{"formula": "AlB2-type scandium diboride", "case": "uniaxial strain ∥ [1-100]: -0.5%", "xc": "DFT-PBE", "remark": "without LO-TO splitting", "highest optical phonon frequency at Γ [cm^-1]": 785}
{"formula": "tetragonal Tl2Na2PBr", "sg": "P4mm", "xc": "DFT (LDA)", "remark": "without LO-TO splitting", "highest optical phonon frequency at Γ [cm^-1]": 240}
{"formula": "cubic Zr3Ni3Sb4", "sg": "I-43d", "xc": "PET-OMAD-S (machine-learned potential)", "remark": "without LO-TO splitting", "highest optical phonon frequency at Γ [cm^-1]": 278}
{"formula": "hexagonal lanthanum oxide", "sg": "P-3m1", "case": "ε_biax = -3% in the (0001) plane", "xc": "DFT-PBEsol", "remark": "without LO-TO splitting", "highest optical phonon frequency at Γ [cm^-1]": 446, "measured": "unstrained La2O3 (P-3m1): highest zone-centre phonon 408 cm⁻¹ (single crystal, Raman spectroscopy)"}
{"formula": "tetragonal Ba3ZrTi2Se9", "sg": "P4mm", "xc": "SevenNet-l3i5 (machine-learned potential)", "remark": "without LO-TO splitting", "highest optical phonon frequency at Γ [cm^-1]": 301}
{"formula": "orthorhombic AuNi2", "sg": "Immm", "xc": "EAM (force field)", "remark": "without LO-TO splitting", "highest optical phonon frequency at Γ [cm^-1]": 226}
{"formula": "tetragonal SrPbF4", "sg": "P4/nmm", "xc": "SevenNet-0+D3(BJ) (machine-learned potential)", "remark": "without LO-TO splitting", "highest optical phonon frequency at Γ [cm^-1]": 420}
{"formula": "VMn", "sg": "Pm-3m", "xc": "DFT-PBEsol", "remark": "without LO-TO splitting", "highest optical phonon frequency at Γ [cm^-1]": 258}
{"formula": "trigonal CdHgS2", "sg": "P3m1", "xc": "PET-MAD-S 1.6 (machine-learned potential)", "remark": "without LO-TO splitting", "highest optical phonon frequency at Γ [cm^-1]": 289}
{"formula": "rhombohedral CdHgSe2", "sg": "R3m", "xc": "DFT-PBE", "remark": "without LO-TO splitting", "highest optical phonon frequency at Γ [cm^-1]": 170}
{"formula": "hexagonal Sr2TlAsI2", "sg": "P-6m2", "xc": "PET-MAD-S 1.6 (machine-learned potential)", "remark": "without LO-TO splitting", "highest optical phonon frequency at Γ [cm^-1]": 167}
{"formula": "TiWCN", "sg": "R3m", "xc": "PET-OMAD-S (machine-learned potential)", "remark": "without LO-TO splitting", "highest optical phonon frequency at Γ [cm^-1]": 720}
{"formula": "tin monoxide", "case": "isolated sheet", "xc": "DFT (LDA)", "remark": "doubtful: the cell may not be fully relaxed; without LO-TO splitting", "highest optical phonon frequency at Γ [cm^-1]": 591}
{"formula": "rhombohedral antimony telluride", "sg": "R-3m", "xc": "PET-OMat-S+D3(BJ) (machine-learned potential)", "remark": "without LO-TO splitting", "highest optical phonon frequency at Γ [cm^-1]": 161, "measured": "highest zone-centre phonon 165 cm⁻¹ (rhombohedral, Raman spectroscopy)"}
{"formula": "CaAl2", "sg": "I4/mmm", "xc": "DFT (LDA)", "remark": "without LO-TO splitting", "highest optical phonon frequency at Γ [cm^-1]": 273}
{"formula": "InGaTe2", "sg": "R3m", "xc": "PBE+D3(BJ)", "remark": "without LO-TO splitting", "highest optical phonon frequency at Γ [cm^-1]": 242}